Computed values

In experiments on YN (Fm-3m), the volume is 14.65 Å³/atom (diffraction). We ran r2SCAN+D3 on rock-salt YN [Fm-3m] and found that its mean atomic volume is 15 Å³ per atom.
We ran BLYP on BaSrTi2O6 [No. 225] and found that its mean atomic volume is 13 Å³ per atom.
Experiment gives ThO2 (Fm-3m) a volume of 14.57 Å³/atom (diffraction). We ran r2SCAN, at 300 K with vibrations on ThO2 [Fm-3m] and found that its mean atomic volume is 15 Å³ per atom.
We ran r²SCAN on WCl4 [C2/m] and found that its mean atomic volume is 25 Å³ per atom.
Experimentally, TaCl3 (Fd-3m) has a volume of 41.17 Å³/atom (diffraction). We ran optB88-vdW on TaCl3 [No. 12] and found that its mean atomic volume is 23 Å³ per atom.
As measured, Sr3Cu2Sc2O5S2 (I4/mmm) has a volume of 15.42 Å³/atom (diffraction). We ran BLYP on Sr3Cu2Sc2O5S2 [I4/mmm] and found that its mean atomic volume is 16 Å³ per atom.
As measured, Zn3In2S6 (P3m1) has a volume of 22.29 Å³/atom (diffraction). We ran LDA on Zn3In2S6 [No. 156] and found that its mean atomic volume is 20 Å³ per atom.
Experimentally, ZrAl3 (I4/mmm) has a volume of 17.26 Å³/atom (diffraction). We ran r2SCAN0 on D023 ZrAl3 [I4/mmm] and found that its mean atomic volume is 17 Å³ per atom.
As measured, NaF (Fm-3m) has a volume of 12.44 Å³/atom (303 K, diffraction). We ran rev-vdW-DF2 on rock-salt NaF [No. 225] and found that its mean atomic volume is 13 Å³ per atom.
As measured, P4O10 (R3c) has a volume of 14.59 Å³/atom (diffraction). We ran AM05 on H-form P4O10 and found that its mean atomic volume is 20 Å³ per atom.
When InSb2S4Cl (C2/m) is measured, the volume is 24.32 Å³/atom (293 K, diffraction). When InSb2S4Cl [No. 12] is calculated with r2SCANh, the mean atomic volume is 25 Å³ per atom.
Experiment gives Nd10OSe14 (I41/acd) a volume of 25.10 Å³/atom (293 K, diffraction). When Nd10OSe14 [No. 142] is calculated with HSEsol, the mean atomic volume is 25 Å³ per atom.